First-principles data

formula  symmetry  case  measured  functional  remark  result
Na2AlNiO4  P2/m  at 4 GPa  -  r²SCAN  not the ground state  cell parameter a 4.900 Å; b 2.920 Å; c lattice constant 5.414 Å; calculated density 4.378 g cm⁻³; nearest-neighbor distance averaged over all atoms 1.978 Å; shortest center-to-vertex distance in the Ni coordination polyhedron 1.891 Å
monoclinic Ga$_{2}$STe$_{2}$  C2/m  +1.2% [001]/[010] shear strain  -  r2SCAN+D3(BJ)  -  nearest-neighbor distance averaged over all atoms 2.388 Å; shortest center-to-vertex distance in the Te coordination polyhedron 2.662 Å; longest center-to-vertex distance in the Te coordination polyhedron 2.694 Å
orthorhombic tritantalum pentanitride  Cmcm  -0.5% equibiaxial strain in (100)  -  CHGNet 0.3.0 (machine-learned potential)  -  elastic strain energy 0.600 meV atom⁻¹; mean in-plane normal stress in the tension-positive convention -1.502 GPa
Pt2CuZn  Cmmm  -  -  PET-OMAD-S (machine-learned potential)  -  elastic-constant Debye temperature T$_{D}$ 276.6 K
rhombohedral CaGe$_{2}$P$_{2}$  R$\bar{3}$m  (0001) biaxial strain, ε$_{∥}$ = +1.6%, ε$_{⊥}$ = 0  -  LDA  -  N(E) within ~0.2 eV of E$_{F}$ 0.089 states/eV per atom
orthorhombic elemental selenium  Cmme  under 4.5 GPa  -  r2SCAN+D3(BJ)  doubtful: the cell's symmetry or starting geometry may have kept it from a lower structure  longest center-to-vertex distance in the Se coordination polyhedron 2.221 Å; ΔV/V -25.08 %
orthorhombic AgInSn$_{2}$Te$_{4}$  Imma  ordered, space group Imma, 46% unlike pairs  -  PET-OMAD-S (machine-learned potential)  -  V/N 28.3 A^3/atom
triclinic C$_{6}$H$_{4}$ClNO$_{2}$  P$\bar{1}$  under 1.5 GPa  -  r2SCAN+D3(BJ)  -  effective mass of electrons 1.27 m_e
tetragonal AsCs$_{2}$PSr$_{2}$  P4mm  -  -  RPA@r2SCAN  -  heat of formation -0.93 eV per atom
monoclinic Na$_{3}$SiTe$_{3}$  C2/m  -  -  r²SCAN  -  effective mass of electrons 0.42 m_e
trigonal AsAu$_{2}$Ca$_{2}$Sb  P3m1  +2% equibiaxial strain in (0001)  -  HSE06  -  calculated electronic band gap 0.00 eV
θ-Al$_{2}$Cu  -  uniaxial strain ε = -1.5% along [100]  unstrained Al2Cu (I4/mcm): volume 14.96 Å³/atom (diffraction)  PET-OMAD-S (machine-learned potential)  -  V/N 14.4 A^3/atom